When Mg5Se4Te (space group R3m) is calculated with HSE06 hybrid DFT, the theoretical smallest direct gap is 2.401 eV and the hole mass (harmonic mean over directions) is 0.507 m_e.
When ClF<sub>3</sub>H<sub>2</sub>Na<sub>2</sub> (space group #6) is calculated with r²SCAN+rVV10, the theoretical smallest direct gap is 5.340 eV.
We ran r²SCAN+D3(BJ) on In2TaNbO8 (space group P2) (+1.5% biaxial strain in the (010) plane) and found that its theoretical smallest direct gap is 4.003 eV.
We ran MS1 on AlBP2 (space group P3m1) (+1.5% uniaxial strain along [1-100]) and found that its theoretical smallest direct gap is 1.774 eV.
We ran HSE06 hybrid DFT on calcium titanium nitride (CaTiN<sub>2</sub>) (space group #59) and found that its theoretical smallest direct gap is 1.796 eV.
When GaIn<sub>3</sub>P<sub>2</sub>Sb<sub>2</sub> (space group #5) is calculated with MN15, the theoretical smallest direct gap is 1.743 eV.
We ran rSCAN on Al<sub>2</sub>MgO<sub>4</sub> spinel and found that its theoretical smallest direct gap is 6.204 eV.
When calcium fluoride (CaF<sub>2</sub>) (space group #62) is calculated with HSE06 hybrid DFT, the theoretical smallest direct gap is 9.832 eV. Experimentally, CaF2 (Fm-3m) has a smallest direct gap of 12.1 eV (far-UV reflectance).
We ran HSE06 hybrid DFT on BiGa<sub>2</sub>O<sub>8</sub>P (space group #65) and found that its theoretical smallest direct gap is 1.277 eV.
We ran HSEsol on cesium strontium ruthenium oxide (Cs<sub>2</sub>SrRuO<sub>6</sub>) (space group #225) and found that its theoretical smallest direct gap is 1.484 eV.
We ran HSE06 hybrid DFT on In<sub>2</sub>PSb (space group #8) and found that its theoretical smallest direct gap is 0.476 eV and its hole mass (harmonic mean over directions) is 0.089 m_e.
When cadmium mercury zinc telluride (CdHgZn<sub>2</sub>Te<sub>4</sub>) (space group #8) is calculated with DD-RSH-CAM, the theoretical smallest direct gap is 1.450 eV.
We ran HSE06+D3 on Bi<sub>4</sub>Sb<sub>2</sub>Se<sub>3</sub> (space group #164) and found that its theoretical smallest direct gap is 0.873 eV.
We ran HSE06 hybrid DFT on Ba2AgSb (space group R3m) and found that its theoretical smallest direct gap is 1.134 eV.
When indium gallium aluminum nitride (In<sub>2</sub>GaAl<sub>2</sub>N<sub>5</sub>) (space group #119) is calculated with TPSSh, the theoretical smallest direct gap is 1.661 eV.
We ran HSE06 hybrid DFT on stannite BeCu<sub>2</sub>S<sub>4</sub>Sn and found that its theoretical smallest direct gap is 1.342 eV.